Within r2SCAN, MgScH₄ (P4/mmm) is found to have a net magnetic moment of 0.00 μB/atom.

SnBe₂As₂ (P-3m1) was studied in HSE06, where its formation energy equals -0.03 eV/atom.

Within r2SCAN+rVV10, ordered SrGeSe₀.₅S₁.₅ (P2₁) is found to have a volume of 24.2 Å³/atom.

Al₃Mo₂B₁₀ (P6/mmm) was studied in isotropic Eliashberg theory in r2SCAN, where its superconducting temperature by isotropic Eliashberg theory in r2SCAN equals 9.8 K.

Within r2SCAN+rVV10, from the Fermi surface, GaYI (P-3m1) is found to have a mean plasma frequency of 1.25 eV.

GeSbTe2 (R-3m) was studied in r2SCAN, where its net magnetic moment equals 0.00 μB/atom.

Within DD-r2SCANH with spin-orbit coupling, CsYZnSe3 (Cmcm) is found to have a calculated band gap of 3.62 eV. As measured, it has a band gap of 2.29 eV (orthorhombic, single crystal, (001) face).

barium disilicide (R-3m) was studied in r2SCAN+rVV10, where its volume equals 27.8 Å³/atom. In experiments on BaSi2 (P-3m1), the volume is 25.20 Å³/atom (diffraction).

BiSbI₄Cl₂ (C2/m) was studied in HSE06, where its calculated least direct gap equals 2.31 eV.

ZrIn₂ZnS₅ (P3m1) was studied in r2SCAN+rVV10 (remark: or more), where its electron mass in the heaviest direction equals 50 mₑ and its hole mass in the heaviest direction equals 50 mₑ.

HgPdBa (P6₃/mmc) was studied in PBEsol with the coupling to phonons, where its Sommerfeld coefficient γ equals 3.61 mJ/(mol K²).

Within LDA, PtTcB (R-3m) is found to have a depth of absorption at 30.4 nm by TDDFT of 11.0 nm, a depth of absorption at 58.4 nm by TDDFT of 4.5 nm, a reflectance at 30.4 nm by TDDFT of 1.56 % and a reflectance at 58.4 nm by TDDFT of 32.9 %.